Simulation summary

formula  space group  system  theory  remark  calculated band gap [eV]  measured
Sn3S2Se4  Cm  -  HSE06@PBE  -  1.23  -
CsCl-type CoTi  -  (110) facet, thickness t = 12.7 Å  r2SCAN  doubtful  0.00  bulk CoTi (Pm-3m): band gap 0 eV (a metal, no gap)
Al2InP3  P3m1  -  HSE06@PBE  -  2.01  -
ordered In0.5Al0.5Sb  P3m1  (11-20) facet, thickness t = 8.9 Å  HSE06@PBE  -  1.50  -
Hg2Mg2Te5Zn  Cm  -  PBE+D3  -  0.69  -
Mg2S3TeZn2  Amm2  -  PBE0@PBE  -  2.56  -
AgCLiO3  P2_1  -  r2SCAN  -  2.27  -
AlGa2As3  P3m1  -  LDA  -  0.59  -
In4AlP3As2  Cm  (010) surface, 4.2 Å film  HSE06@PBE  -  2.35  -
fluorite-type F2Sr  -  (110) facet, thickness t = 10.0 Å  HSE06@PBE  -  7.48  -
wurtzite AlN  P6_3mc  -  HSE06+D3(BJ)  -  5.54  band gap 6.3 eV (wurtzite, 298 K)
InSe  R3m  nanosheet, 2 monolayers  HSE06@PBE  -  1.67  InSe (gamma, layered, R3m): optical gap 1.69 eV (few layers, 3 layers, 300 K, photoluminescence)
AgAlCl4  C2/m  -  HSE06@PBE  -  4.52  -
CoGeRuSi  P2_1  (100) facet, thickness t = 9.3 Å  PBE  -  0.00  -
W2Mo  Cmme  -  PBEsol  -  0.00  -
BaSrZrTiO6  Pmmm  -  PBEsol  -  2.31  -
CGe3Si4Sn2  Cm  -  LDA  -  0.00  -
In2SeS  R3m  sheet, 4 layers  PBE+D3(BJ)  -  0.75  -
MgO2Sn  P4/nmm  (100) facet, thickness t = 6.2 Å  PBE+D3  -  1.80  -
LiSi2N3  Cmc21  (110) surface, 13.8 Å film  r2SCAN  -  4.23  bulk LiSi2N3 (Cmc21): band gap 6.4 eV (powder)
α-cristobalite GeO2  -  (100) facet, thickness t = 10.0 Å  PBEsol  -  3.23  bulk GeO2 (rutile, P42/mnm): band gap 4.68 eV (10 K, optical absorption)
AsGaInN  P3m1  (11-20) facet, thickness t = 7.2 Å  RPBE  -  0.31  -
hexagonal GaTe  P63/mmc  sheet, 3 layers  HSE06@PBE  -  1.00  GaTe (P63/mmc): smallest direct gap 1.45 eV (film, optical transmission)
CuPt-ordered In0.5Ga0.5P  R3m  -  LDA  -  0.50  band gap 1.85 eV (CuPt-ordered, 298 K, ordered alloy, smallest gap observed)